monoclinic Ga5Al3As8 (gallium aluminum arsenide) [Cm, no. 8] by LDA → volume 22.2 A^3/atom
orthorhombic GaIn4As3Sb2 [Imm2, no. 44], +2.25% biaxial strain in the (010) plane by PET-OMat-S (machine-learned potential) → volume 25.9 A^3/atom
hexagonal Ba2PdNiSb2 (barium palladium nickel antimonide) [P-6m2, no. 187] by HSE06 → volume 29.2 A^3/atom
cubic Y3AlN (yttrium aluminum nitride) [Pm-3m, no. 221] by N12 → volume 21.1 A^3/atom
tetragonal VW4C3 (vanadium tungsten carbide) [I4/mcm, no. 140] by PET-OMAD-S (machine-learned potential) → volume 11.2 A^3/atom
Sc4ZrFe5 [P4/mmm] by r2SCAN (remark: doubtful: the cell's symmetry or starting geometry may have kept it from a lower structure) → volume 17.0 A^3/atom
L12 Pt3Ti by PBEsol → volume 14.8 A^3/atom; vs experiment: volume = 14.80 Å³/atom (diffraction)
hexagonal SrCsCO3F [P-6m2, no. 187], -2% biaxial strain in the (11-20) plane by r2SCAN → volume 17.2 A^3/atom
orthorhombic intermetallic ZrSc2Pt3Cd3 [Amm2, no. 38] by HSE12 → volume 19.2 A^3/atom
tetragonal HfCrN (hafnium chromium nitride) [P4/nmm, no. 129] by r²SCAN+rVV10 → volume 11.7 A^3/atom
rock-salt InN [Fm-3m], -0.8% biaxial strain in the (001) plane by WC → volume 12.7 A^3/atom; vs experiment: unstrained InN (P63mc): volume = 15.39 Å³/atom (diffraction)
orthorhombic Sn4CSi3 [Amm2, no. 38], -0.5% biaxial strain in the (001) plane by PET-MAD-S 1.6 (machine-learned potential) → volume 24.1 A^3/atom
CsInZnSe2 [Cmme] by PBEsol → volume 32.6 A^3/atom
orthorhombic intermetallic MoNi5 [Cmmm, no. 65] by SevenNet-0 (machine-learned potential) → volume 11.5 A^3/atom
monoclinic Al6Sb5As [Cm, no. 8] by PET-MAD-S 1.6 (machine-learned potential) → volume 28.3 A^3/atom
tetragonal intermetallic V2RhPd [P4/mmm, no. 123] by HISS → volume 13.4 A^3/atom
monoclinic La2TaNbO8 (lanthanum tantalum niobium oxide) [C2, no. 5] by SevenNet-l3i5 (machine-learned potential) → volume 14.2 A^3/atom
MgTaRu2 [P4/mmm] by r2SCAN → volume 15.3 A^3/atom
LaAlSiO [P63mc], at 7.5 GPa by HSE06 → volume 18.3 A^3/atom
orthorhombic intermetallic Sc2Ni2Zn [Immm, no. 71] by PET-OMAD-S (machine-learned potential) → volume 15.3 A^3/atom
hexagonal intermetallic LaYNi4Ga2 [P-6m2, no. 187], +1.2% biaxial strain in the (0001) plane by r2SCAN → volume 17.5 A^3/atom
Rb3Cs3Cd6AsP5 [P31m], -0.75% uniaxial strain along [1-100] by PET-OMAD-S (machine-learned potential) → volume 30.9 A^3/atom
orthorhombic H4CuO2Cl2 [Pmna, no. 53], at 2.5 GPa by rev-vdW-DF2 → volume 11.1 A^3/atom; vs experiment: H4CuO2Cl2 (Pmna) at ambient pressure: volume = 12.24 Å³/atom (100 K, diffraction)
SnGe5SeTe5 [Pm] by r2SCAN → volume 28.1 A^3/atom
SnPd2SbBi2 [Cm] by PET-MAD-S 1.6 (machine-learned potential) (remark: doubtful: it relaxed to a cell whose proportions differ from the given one's by over 8%) → volume 25.7 A^3/atom
orthorhombic TcPt3O6 (technetium platinum oxide) [Cmmm, no. 65], +1.5% biaxial strain in the (010) plane by PBEsol → volume 11.3 A^3/atom
triclinic AlGaSTeSe [P1, no. 1] by rSCAN → volume 26.7 A^3/atom
LiGaO2 [R-3m] by LDA → volume 10.4 A^3/atom; vs experiment: LiGaO2 (Pna21): volume = 10.75 Å³/atom (diffraction)
BaPtGe [P213], -2% biaxial strain in the (001) plane by PBEsol → volume 25.1 A^3/atom; vs experiment: unstrained BaPtGe (P213): volume = 25.59 Å³/atom (diffraction)
orthorhombic WSi2 (tungsten silicide) [Pnma, no. 62] by MS0 → volume 14.1 A^3/atom; vs experiment: WSi2 (I4/mmm): volume = 13.48 Å³/atom (diffraction)
D022 Pd3Ta [I4/mmm, no. 139], +0.8% uniaxial strain along [100] by PBEsol → volume 15.0 A^3/atom; vs experiment: unstrained Pd3Ta (I4/mmm): volume = 15.01 Å³/atom (diffraction)
orthorhombic Cu2PbTe3 (copper lead telluride) [Imm2, no. 44], at 2 GPa by HSE06 → volume 28.7 A^3/atom